Computed values

Experiment gives BP (F-43m) a smallest direct gap of 4.25 eV (film, photo- and electroreflectance).
Task: estimate the evGW0 from r²SCAN result for wurtzite boron phosphide.
Answer: evGW0 direct band gap 3.89 eV